First-principles data

Formula & Symmetry & Case & Method & Remark & Result & measured \\
\hline
Sc$_{2}$ZrAs$_{2}$S$_{2}$ & Pmmm, orthorhombic & ε$_{biax}$ = +3% in the (010) plane & PBE & - & D(E) averaged from about 0.2 eV below to about 0.2 eV above E$_{F}$ 0.407 states/eV per atom & - \\
Fe$_{3}$Ni$_{3}$Si$_{2}$ & Pmmm, orthorhombic & ε$_{biax}$ = +2% in the (100) plane & LDA & - & D(E) averaged from about 0.2 eV below to about 0.2 eV above E$_{F}$ 0.697 states/eV per atom; spin polarization around the Fermi energy -52.10 %; maximum spin magnetic moment on a single atom 2.154 Bohr magnetons & - \\
ordered NiSi$_{0.75}$Ge$_{0.25}$ & Pm, monoclinic & -2.25% biaxial strain parallel to (010), zero out-of-plane strain & PBE & - & D(E) averaged from about 0.2 eV below to about 0.2 eV above E$_{F}$ 0.268 states/eV per atom; elastic strain energy 13.83 meV atom⁻¹; average in-plane stress (tensile positive) -8.060 GPa & - \\
B2 AuZn & - & at p = 5 GPa & PBEsol & - & D(E) averaged from about 0.2 eV below to about 0.2 eV above E$_{F}$ 0.233 states/eV per atom; average band velocity magnitude at E$_{F}$ 14.62 10⁵ m/s; free-carrier plasma energy averaged over all directions 9.617 eV; orientation-averaged ρλ product 8.000 10⁻¹⁶ Ω m² & - \\
vanadium pentoxide & I4/mmm, tetragonal & at p = 2 GPa & PBEsol & - & D(E) averaged from about 0.2 eV below to about 0.2 eV above E$_{F}$ 0.299 states/eV per atom & - \\
Cd$_{3}$B$_{2}$Pb$_{3}$C$_{2}$ & P$\bar{6}$m2, hexagonal & - & LDA & - & D(E) averaged from about 0.2 eV below to about 0.2 eV above E$_{F}$ 0.433 states/eV per atom & - \\
TiCrN$_{2}$ & P$\bar{6}$m2, hexagonal & at p = 4 GPa & PBEsol & - & D(E) averaged from about 0.2 eV below to about 0.2 eV above E$_{F}$ 0.932 states/eV per atom; average band velocity magnitude at E$_{F}$ 1.780 10⁵ m/s; spin polarization around the Fermi energy 38.48 %; maximum spin magnetic moment on a single atom 0.686 Bohr magnetons & - \\
VTe2 & - & sheet, +2% biaxial strain in its plane & r2SCAN & - & D(E) averaged from about 0.2 eV below to about 0.2 eV above E$_{F}$ 0.631 states/eV per atom; spin polarization around the Fermi energy 76.63 %; maximum spin magnetic moment on a single atom 1.562 Bohr magnetons; mean normal membrane stress (tension positive) 1.241 N/m & - \\
SnSSe & R3m, rhombohedral & - & PBE+D3(BJ) & - & D(E) averaged from about 0.2 eV below to about 0.2 eV above E$_{F}$ 0.325 states/eV per atom; average band velocity magnitude at E$_{F}$ 5.606 10⁵ m/s & - \\
eta-AuSn$_{4}$ & Ccce, orthorhombic & - & PBEsol & doubtful & D(E) averaged from about 0.2 eV below to about 0.2 eV above E$_{F}$ 0.478 states/eV per atom & - \\
bismuth vanadate & Cmmm, orthorhombic & - & PBE & - & D(E) averaged from about 0.2 eV below to about 0.2 eV above E$_{F}$ 0.103 states/eV per atom & - \\
platinum monogermanide & F$\bar{4}$3m, cubic & at the lattice parameters of SnGe & r2SCAN & - & D(E) averaged from about 0.2 eV below to about 0.2 eV above E$_{F}$ 0.557 states/eV per atom; average band velocity magnitude at E$_{F}$ 7.172 10⁵ m/s & - \\
Hf2VSe6 & P-3m1 & - & PBEsol & doubtful & D(E) averaged from about 0.2 eV below to about 0.2 eV above E$_{F}$ 0.503 states/eV per atom & - \\
hcp thulium & - & ε_[11$\bar{2}$0] = -3%, uniaxial & PBE & doubtful & D(E) averaged from about 0.2 eV below to about 0.2 eV above E$_{F}$ 11.01 states/eV per atom & - \\
PdMoTe$_{4}$ & P2/m, monoclinic & - & rSCAN & - & D(E) averaged from about 0.2 eV below to about 0.2 eV above E$_{F}$ 0.695 states/eV per atom & - \\
TiNiAl$_{4}$ & Amm2, orthorhombic & sheared by +1.5% between the [100] and [001] axes & r2SCAN+rVV10 & - & D(E) averaged from about 0.2 eV below to about 0.2 eV above E$_{F}$ 0.495 states/eV per atom; elastic strain energy 1.010 meV atom⁻¹; σ$_{shear}$ 1.502 GPa & - \\
W$_{5}$Co$_{3}$Pt$_{2}$ & P4/mmm, tetragonal & sheared by +1.5% between the [001] and [100] axes & LDA & - & D(E) averaged from about 0.2 eV below to about 0.2 eV above E$_{F}$ 0.622 states/eV per atom; elastic strain energy 1.964 meV atom⁻¹; σ$_{shear}$ 3.082 GPa & - \\
VMoN$_{2}$ & R$\bar{3}$m, rhombohedral & at the lattice parameters of ZrMoN$_{2}$ & PBE & - & D(E) averaged from about 0.2 eV below to about 0.2 eV above E$_{F}$ 1.001 states/eV per atom; average band velocity magnitude at E$_{F}$ 2.585 10⁵ m/s; spin polarization around the Fermi energy 46.19 %; maximum spin magnetic moment on a single atom 1.640 Bohr magnetons & - \\
ordered CdS$_{0.5}$Se$_{0.5}$ & R$\bar{3}$m, rhombohedral & - & LDA & doubtful & D(E) averaged from about 0.2 eV below to about 0.2 eV above E$_{F}$ 0.166 states/eV per atom & - \\
Sr$_{2}$TiNbO$_{6}$ & I4/m, tetragonal & ε$_{biax}$ = -1.5% in the (001) plane & PBEsol & - & D(E) averaged from about 0.2 eV below to about 0.2 eV above E$_{F}$ 0.211 states/eV per atom; elastic strain energy 6.194 meV atom⁻¹; average in-plane stress (tensile positive) -5.114 GPa & - \\
Co & Im-3m & - & PBE & - & D(E) averaged from about 0.2 eV below to about 0.2 eV above E$_{F}$ 1.480 states/eV per atom; average band velocity magnitude at E$_{F}$ 3.260 10⁵ m/s; spin polarization around the Fermi energy -79.87 %; maximum spin magnetic moment on a single atom 1.811 Bohr magnetons & Co (Im-3m): ordered moment = 1.7 μB (film, for Co) \\
Re$_{2}$Al & I4/mmm, tetragonal & - & PBE & - & D(E) averaged from about 0.2 eV below to about 0.2 eV above E$_{F}$ 0.451 states/eV per atom; average band velocity magnitude at E$_{F}$ 4.867 10⁵ m/s & - \\
TiTaO4 & Cmmm & - & WC & - & D(E) averaged from about 0.2 eV below to about 0.2 eV above E$_{F}$ 0.577 states/eV per atom; spin polarization around the Fermi energy 27.06 %; maximum spin magnetic moment on a single atom 0.265 Bohr magnetons & - \\
C15 ZrV$_{2}$ & - & ε$_{biax}$ = +2.4% in the (001) plane & LDA & - & D(E) averaged from about 0.2 eV below to about 0.2 eV above E$_{F}$ 1.766 states/eV per atom; elastic strain energy 6.936 meV atom⁻¹; average in-plane stress (tensile positive) 2.764 GPa & - \\
PtSSe & P6$_{3}$mc, hexagonal & - & PBE+D3(BJ) & - & D(E) averaged from about 0.2 eV below to about 0.2 eV above E$_{F}$ 0.575 states/eV per atom & - \\
PtNiGe2 & P21/m & -1.5% biaxial strain in the (001) plane & PBEsol & - & D(E) averaged from about 0.2 eV below to about 0.2 eV above E$_{F}$ 0.371 states/eV per atom; elastic strain energy 5.095 meV atom⁻¹; average in-plane stress (tensile positive) -3.571 GPa & - \\
PtNi3AuZn3 & P-4m2 & -0.8% biaxial strain in the (100) plane & PBE & doubtful: the average over energy may be far from the value at the Fermi level itself, and can even change the other way & D(E) averaged from about 0.2 eV below to about 0.2 eV above E$_{F}$ 0.661 states/eV per atom & - \\
Hf2I3Br3 & Pm & - & LDA & doubtful & D(E) averaged from about 0.2 eV below to about 0.2 eV above E$_{F}$ 0.378 states/eV per atom & - \\
HfNi$_{2}$ & I4/mmm, tetragonal & - & LDA & - & D(E) averaged from about 0.2 eV below to about 0.2 eV above E$_{F}$ 0.758 states/eV per atom; average band velocity magnitude at E$_{F}$ 3.380 10⁵ m/s & - \\
WMoN2 & Pmm2 & +1% biaxial strain in the (010) plane, other dimensions held & PBE+SOC & - & D(E) averaged from about 0.2 eV below to about 0.2 eV above E$_{F}$ 0.526 states/eV per atom; average band velocity magnitude at E$_{F}$ 5.304 10⁵ m/s & - \\
TaWN$_{2}$ & P3m1, trigonal & +2% [0001] uniaxial strain, lateral dimensions fixed & WC & - & D(E) averaged from about 0.2 eV below to about 0.2 eV above E$_{F}$ 0.809 states/eV per atom; average band velocity magnitude at E$_{F}$ 2.545 10⁵ m/s & - \\
B2 CoGa & - & ε_[111] = -1.6%, uniaxial & PBEsol & - & D(E) averaged from about 0.2 eV below to about 0.2 eV above E$_{F}$ 0.605 states/eV per atom; average band velocity magnitude at E$_{F}$ 2.604 10⁵ m/s; elastic strain energy 2.828 meV atom⁻¹; uniaxial stress (+ tensile, − compressive) -4.958 GPa & - \\